DFT results

compound  symmetry  experimental value  method  longitudinal wave velocity v_l [km/s]  transverse elastic wave velocity [km/s]  Debye temperature [K]
BiCuOSe  P4/nmm  longitudinal speed of sound = 3290 m/s (298 K), transverse speed of sound = 1.9 km/s (polycrystal, 295 K, ultrasonic pulse-echo), Debye temperature = 243 K (298 K, from elastic constants)  r²SCAN+rVV10  3.96  2.03  261
Tl-2212 (Cu2CaBa2Tl2O8)  -  Debye temperature = 255 K (calorimetric, low-temperature limit)  AM05  4.45  2.48  334
bixbyite Y2O3  -  longitudinal speed of sound = 6.876 km/s (polycrystal, 99.99% dense, ultrasonic pulse-echo), transverse speed of sound = 3.712 km/s (polycrystal, 99.7% dense, ultrasonic), Debye temperature = 487.1 K (cubic, polycrystal, 298 K, from elastic constants, resonance)  LAK  6.90  3.67  491
trigonal Zn2EuP2  P-3m1  -  r²SCAN+rVV10  4.83  2.84  346
tetragonal CoLaGe3  I4mm  -  r²SCAN+D3  5.03  2.87  361
cubic Yb  Fm-3m  Yb (fcc, Fm-3m): longitudinal speed of sound = 1820 m/s; Yb (phase not stated): Debye temperature = 120 K (low-temperature limit, approximate)  rVV10  2.13  1.15  104
cubic Bi4Pd3Ce3  I-43d  -  AM05  3.57  1.90  218
orthorhombic CuTe  -  -  OFR2  2.31  1.32  145